| Compound | Symmetry | System | Functional | Remark | Result | observed |
|---|---|---|---|---|---|---|
| trigonal Ag3Bi2SbS6 | P-3m1 | - | LDA | - | heat of formation -0.29 eV/atom | - |
| Cu2TaNbS6 | Pmc21 | +1.6% uniaxial strain along [010] | PBE | - | a 3.515 Å; cell parameter along the b axis 12.17 Å; lattice parameter c 9.552 Å; theoretical density 4.821 g/cm^3; average nearest-neighbor distance 2.294 Å; d_min(Ta–first shell) 2.294 Å | - |
| La2PbHfO6 | R-3 | at 3 GPa | PBEsol | - | mean atomic volume 15.5 Å³ per atom | - |
| tetragonal AlTaO4 | I4_1md | - | LDA | doubtful: it includes the strain energy of another functional's geometry | heat of formation -3.26 eV/atom | - |
| orthorhombic CoFe | Cmm2 | +4.5% biaxial strain parallel to (010) | PBEsol | - | calculated band gap Eg 0.00 eV | unstrained CoFe (phase not stated): band gap 0 eV (metallic, no gap) |
| Eu3STe2 | P-3m1 | - | r²SCAN | - | stiffness matrix element C44 39.73 GPa; maximum local spin moment 6.873 μ_B; ν (Hill average) 0.210; polycrystalline longitudinal sound velocity 3.488 km s⁻¹; polycrystalline transverse sound velocity 2.112 km s⁻¹; Debye temperature from elastic constants 219.7 K | - |
| trigonal WMoSe3Te | P3m1 | +1.6% biaxial strain parallel to (0001) | HSE06@PBE | - | calculated direct band gap 1.337 eV | - |
| γ-Si3N4 | Fd-3m | - | PBEsol+D3 | doubtful | directionally averaged hole effective mass (harmonic mean) 0.740 mₑ | - |
| Ga3ScO6 | Cm | - | PBE | - | electron band mass 0.29 mₑ | - |
| B11 ZrAg | - | - | PBEsol | - | mean atomic volume 19.4 Å³ per atom | volume 19.85 Å³/atom (diffraction) |
| tetragonal CdHgSTe | P4/mmm | 1.5 GPa | RPBE | - | D(E) averaged from about 0.2 eV below to about 0.2 eV above EF 0.271 states/eV per atom; average Fermi velocity 6.508 10⁵ m/s | - |
| hexagonal Hf6BSn2 | P-62m | - | PET-OMat-S (machine-learned potential) | - | compression modulus 117 GPa | - |